First-principles data

In experiments on unstrained PbTe (Fm-3m), the electronic permittivity is 32.8 and the refractive index is 5.5 (infrared, over 3.5-40 um). rock-salt PbTe (+0.8% (111) biaxial strain) was studied in LDA (remark: doubtful), where its mean high-frequency relative permittivity equals 32.70 and its n_avg (long-wavelength limit, mean over directions) equals 5.719.
Experiment gives MgO (Fm-3m) at ambient pressure an electronic permittivity of 2.944 (single crystal, 300 K). Experiment gives MgO (periclase, Fm-3m) at ambient pressure a refractive index of 1.74 (visible light). Within PBE, MgO [Fm-3m] (at 5 GPa) is found to have a mean high-frequency relative permittivity of 3.188, a n_avg (long-wavelength limit, mean over directions) of 1.785 and an optical anisotropy Δn (ne − no) of 0.000.
When MgSiP2 (I-42d) is measured, the electronic permittivity is 7.622 (single crystal, along c, ellipsometry). chalcopyrite MgSiP2 [I-42d] was studied in PBEsol (remark: doubtful), where its mean high-frequency relative permittivity equals 8.856 and its n_avg (long-wavelength limit, mean over directions) equals 2.976.
In the lab, unstrained CaSO4 (anhydrite, Cmcm) shows an electronic permittivity of 2.5 (polycrystal, at optical frequencies) and a size of the birefringence of 0.044 (at 589 nm, gamma minus alpha). In the lab, unstrained CaSO4 (monoclinic) shows a refractive index of 1.5. Within r²SCAN, CaSO4 [F-43m] (+2% uniaxial strain along [111]) is found to have a mean high-frequency relative permittivity of 1.776, a n_avg (long-wavelength limit, mean over directions) of 1.333 and an optical anisotropy Δn (ne − no) of 0.003.